According to GGA-PBEsol, LuCrB₄ (space group #65) has a computed band-gap energy of 0.00 eV.

According to r2SCAN meta-GGA, NbO₂ (space group #88) has a volume of 11.7 Å^3/atom.

According to GGA-PBE, ZrCuSiP (space group P4/nmm) has an E_f of -0.74 eV atom⁻¹.

At the r2SCAN meta-GGA level, Cs₂NiBr₆ (space group #225) shows an E_f of -1.15 eV atom⁻¹.

At the r2SCAN meta-GGA level, half-Heusler NbCoSb (space group #216) shows a volume of 17.5 Å^3/atom.

According to r²SCAN+U, Sr₆Mn₃O₁₀ (space group #71) has a computed band-gap energy of 0.00 eV.

At the r2SCAN meta-GGA level, Li₄Lu₃YO₈ (space group #115) shows an electronic contribution to the dielectric constant from r2SCAN of 3.62.

At the HSE06 hybrid DFT level, KTcO(PO4) (space group C2/c) shows an E_f of -2.02 eV atom⁻¹.

According to GGA-PBE, Sc₂FeH₂ (space group #139) has a max. atomic moment of 1.11 Bohr magnetons, a magnetic polarization J of 0.00 T, an abs(P(EF)) of 0.0 % and a lowest energy among non-FM spin configurations, referenced to FM of -8 meV per magnetic atom.

At the HSE06 hybrid DFT level, NaH₂PO₄ (space group #43) shows a computed min. direct gap of 7.67 eV.

At the GGA-PBE level, LuHfTaO₆ (space group #15) shows an E_f of -3.19 eV atom⁻¹.

According to GGA-PBE, SbAsO₃ (space group #14) has a volume of 18.5 Å^3/atom. In the lab, it shows a volume of 16.22 Å³/atom (diffraction).

At the r²SCAN+rVV10 level, CsMn₂Be₂As₃ (space group #166) shows a max. atomic moment of 3.91 Bohr magnetons, a magnetic polarization J of 0.00 T and a lowest energy among non-FM spin configurations, referenced to FM of -298 meV per magnetic atom.

At the r²SCAN+rVV10 level, ordered Cs₀.₅Na₀.₅MnP (space group #99) shows a computed band-gap energy of 0.66 eV.

According to r²SCAN+rVV10, ordered CeSb₀.₅As₀.₅ (space group #166) has a computed band-gap energy of 0.00 eV.

According to r2SCAN meta-GGA, MgAlV₃N₅ (space group #156) has a compression modulus of 287 GPa.

At the HSE06 hybrid DFT level, Cu₂HfCl₄F₂ (space group #69) shows a computed band-gap energy of 2.10 eV.

At the r2SCAN meta-GGA level, Tl₃VO₄ (space group #186) shows a density of 7.25 g/cm^3, an E_compound − E_competing phases of 78 meV atom⁻¹ and an energy of cohesion of 4.39 eV atom⁻¹.

According to r2SCAN meta-GGA, K₅Ag₃O₄ (space group #42) has a density of 3.46 g/cm^3 and an energy of cohesion of 2.98 eV atom⁻¹.

At the r²SCAN+rVV10 level, LuBN₂ (space group #122) shows an E_f of -1.27 eV atom⁻¹.

At the HSE06 hybrid DFT level, MoO₃ (space group #129) shows a computed band-gap energy of 0.82 eV. Measurements on MoO3 (Pnma) find a band gap of 2.8 eV (powder, diffuse reflectance).

At the HSE06 hybrid DFT level, NaLu₂HF₆ (space group #12) shows a volume of 12.7 Å^3/atom.

At the r²SCAN+rVV10 level, Tl4SnSe3S (space group Cc) shows an E_f of -0.48 eV atom⁻¹.

According to r²SCAN+rVV10, CsSrBr₃ (space group #140) has a total magnetic moment per atom of 0.00 μB/atom.